1. Sc2HfIr2 (P-3m1), +2.25% uniaxial strain along [11-20], other dimensions held: DFT (r2SCAN) average nearest-neighbor distance ⟨dNN⟩ 2.761 Å, shortest Sc–neighbor distance in the first coordination shell 2.792 Å, longest center-to-vertex distance in the Sc coordination polyhedron 3.276 Å
2. TaAlCu4 (F-43m): hybrid DFT (HSE06) average volume per atom 13.4 Å³/atom
3. BaPd2 (P6/mmm): DFT (LDA) bulk modulus 75 GPa
4. BaPtS (P63/mmc): DFT (LDA) (remark: doubtful: it includes the strain energy of another functional's geometry) E_form -1.23 eV atom⁻¹
5. MgIrGa (I4mm): DFT (r2SCAN) (remark: doubtful: differences from other cells or methods may come from unequal k-meshes, smearings or other settings; without LO-TO splitting) highest optical phonon frequency at Γ 326 cm⁻¹
6. molybdenum diselenide (MoSe₂) (Pnnm): DFT-PBEsol DOS within ~0.2 eV of EF 0.351 states/eV per atom, free-carrier plasma energy averaged over all directions 2.544 eV, ρ × λ (directional average) 32.61 10⁻¹⁶ Ω m²
7. AlGa₂InP₄ (Cm): DFT-PBEsol E_form -0.38 eV atom⁻¹
8. LaCu (R-3m): MS1 DOS within ~0.2 eV of EF 1.181 states/eV per atom
9. Sb2Se2Te (R-3m), -3% uniaxial strain along [0001], other dimensions held: rev-vdW-DF2 ΔE vs. the undeformed cell 4.121 meV atom⁻¹, stress along the uniaxial loading direction (positive for tension) -1.574 GPa
10. Ba2Sr3CaO6 (C2/m): r2SCAN+D3(BJ) theoretical band gap Eg 2.76 eV
11. SnSc₄N₂Se (P-6m2): MACE-MPA-0 (machine-learned potential) bulk modulus 112 GPa
12. Rb2CuAuO4 (Amm2): hybrid DFT (HSE06) (remark: without LO-TO splitting) highest optical phonon frequency at Γ 663 cm⁻¹
13. Zr2Ta2CoIrSi4 (C222): BLYP net magnetic moment μ 0.12 μB per atom
14. BiMgBaH (P3m1): LAK electron effective mass m* 0.24 m_e
15. SnCoMnTi (F-43m): PET-OMat-S (machine-learned potential) Hill-averaged shear modulus GH 97.56 GPa, Young's modulus (Voigt–Reuss–Hill average) 243.4 GPa, second-order elastic constant C11 284.4 GPa, second-order elastic constant C12 98.82 GPa, second-order elastic constant C44 100.9 GPa, Voigt-Reuss-Hill Poisson ratio ν_VRH 0.247
16. mercuric fluoride (HgF₂) (Pnma), +1% uniaxial strain along [100]: DFT-PBEsol average volume per atom 13.0 Å³/atom [experiment: unstrained HgF2 (Fm-3m): volume = 14.17 Å³/atom (diffraction)]